Simulation summary

r2SCANh run on SrGa2S4 (Fddd) (remark: of the electrons alone, at long wavelengths) finished: refractive index = 2.16, birefringence = 0.205
RPBE run on CaGeO3 perovskite (Pnma) finished: elastic constant C33 = 271 GPa, elastic constant C44 = 103 GPa, elastic constant C66 = 121 GPa
LDA run on Rb3Ta2AsS11 (Cc) finished: lattice constant a = 14.158 Å, lattice constant b = 12.499 Å, lattice constant c = 9.316 Å, cell angle β = 99.39 degrees
r2SCAN+D3 run on Ca3WO6 (P21/c) finished: lattice constant a = 5.507 Å, lattice constant b = 5.796 Å, lattice constant c = 9.652 Å, cell angle β = 124.47 degrees; vs lab value: a = 5.54, b = 5.79 Å (powder XRD, on the paper's own axes)
r2SCAN run on herzenbergite (SnS) finished: calculated least direct gap = 1.49 eV; vs lab value: smallest direct gap = 1.3 eV (orthorhombic)
HSE06+D3 run on hcp Zn finished: elastic constant C33 = 77.6 GPa, elastic constant C44 = 46.9 GPa, elastic constant C66 = 90.4 GPa; vs lab value: C33 = 61 GPa (single crystal, 298 K, adiabatic), C44 = 37.8 GPa (single crystal), C66 = 63.6 GPa (hexagonal, single crystal, 298 K)
r2SCAN+U run on ilmenite NiTiO3 finished: lattice constant a = 5.042 Å, lattice constant c = 13.797 Å; vs lab value: a = 5.032, c = 13.792 Å (diffraction)
LAK run on CsGdCdSe3 (Cmcm) finished: calculated band gap = 2.85 eV; vs lab value: band gap = 2.54 eV (single crystal, (001) face)
vdW-DF-cx run on Cs3Nb2AsSe11 (Cc) finished: energy of formation = -0.77 eV/atom
r2SCAN0 run on 2H-SnS2 finished: highest phonon at Γ with LO-TO splitting = 374 cm⁻¹
r2SCANh run on Sr2YTaO6 (P21/c) (remark: of the electrons alone, at long wavelengths) finished: refractive index = 1.97, birefringence = 0.00928
HSE06 run on BaSm2Ti4O12 (Pm) (remark: 4f levels left out) finished: calculated band gap = 3.85 eV
revPBE+D3 run on spinel MnFe2O4 (Fd-3m) (remark: D3 may have made this false) finished: energy of formation = -1.33 eV/atom; vs lab value: formation enthalpy = -292.8 kcal/mol (spinel, 298 K, galvanic cell EMF)
r2SCAN+D3 run on rutile ZnF2 (remark: without LO-TO splitting) finished: top optical phonon = 528 cm-1; vs lab value: highest zone-centre phonon = 522 cm⁻¹ (polarized Raman scattering at room temperature)
PBEsol run on CsCl-type TiOs finished: energy of formation = -0.70 eV/atom
r2SCAN0 run on wurtzite ZnS (P63mc) finished: elastic constant C33 = 154 GPa, elastic constant C44 = 30.2 GPa, elastic constant C66 = 34.8 GPa; vs lab value: C33 = 138 GPa (single crystal, ultrasonic), C44 = 28.6 GPa, C66 = 32.4 GPa